12R-Rb2LiFeF6: calculated and measured properties

Volume: calculated: r2SCAN+U 14.25 Å³/atom | expt.: 14.37 Å³/atom (diffraction)